{"compound": "Mo2SSe2Te", "space_group": "P3m1", "system": "-1.5% strain applied along the [0001] axis", "method": "PBE+D3(BJ)", "strain energy [meV atom⁻¹]": 1.236, "longitudinal stress in uniaxial tension (+) or compression (−) [GPa]": -1.137}
{"compound": "PtCoFeMn", "space_group": "Pmm2", "method": "RPBE", "density of states within about 0.4 eV of the Fermi energy [states/eV per atom]": 1.002, "maximum site-projected spin moment [μ_B]": 2.869}
{"compound": "SiAsCl", "space_group": "Ima2", "system": "at 1.5 GPa", "method": "r²SCAN+D3(BJ)", "calculated lowest direct bandgap [eV]": 1.116}
{"compound": "zirconium(III) nitride", "space_group": "P63/mmc", "experimental value": "ZrN (Fm-3m): formation enthalpy -87 kcal/mol (298 K)", "method": "DFT-LDA", "formation enthalpy [eV per atom]": -1.81}
{"compound": "MoTaS2Se2", "space_group": "P3m1", "system": "(0001) in-plane biaxial strain of -2.25%", "method": "DFT-LDA", "density of states within about 0.2 eV of the Fermi energy [states/eV per atom]": 0.447}
{"compound": "NbWTi2O8", "space_group": "Imm2", "system": "+1% uniaxial strain along [010]", "method": "DFT (PBE)", "atomic volume [Å³/atom]": 11.4}
{"compound": "CuAl5", "space_group": "Pmmn", "system": "at 4.5 GPa", "method": "DFT-LDA", "density of states within about 0.4 eV of the Fermi energy [states/eV per atom]": 0.387}
{"compound": "Al3GaAs4", "space_group": "Amm2", "system": "[100] axis strained by +3%, remaining dimensions unchanged", "method": "r²SCAN+D3(BJ)-ATM", "lowest Γ-point phonon frequency excluding acoustic modes (imaginary reported as negative) [cm^-1]": 71.33}
{"compound": "Ga3InN4", "space_group": "P3m1", "system": "ε_biax = +1% in the (0001) plane, all other strains zero", "experimental value": "Ga3InN4 (alloy, P63mc): band gap 2.55 eV (film, 105 nm, 295 K, optical transmission)", "method": "DFT-LDA", "calculated lowest direct bandgap [eV]": 0.535}
{"compound": "SnHfSr2O6", "space_group": "I4/m", "method": "DFT (PBE)", "average electron effective mass [m0]": 0.39}
{"compound": "Zn3Cd2MgO6", "space_group": "C222", "system": "(010) in-plane biaxial strain of +1%", "method": "DFT (PBE)", "unit-cell edge length a [Å]": 4.848, "b [Å]": 14.12, "cell parameter along the c axis [Å]": 4.843, "ρ_calc [g cm⁻³]": 5.422, "average nearest-neighbor distance [Å]": 2.044, "shortest Zn–neighbor distance in the first coordination shell [Å]": 2.017}
{"compound": "rutile TiO2", "space_group": "P42/mnm", "experimental value": "band gap 3.0 eV (rutile, direct)", "method": "PW91", "calculated VBM–CBM gap [eV]": 1.89}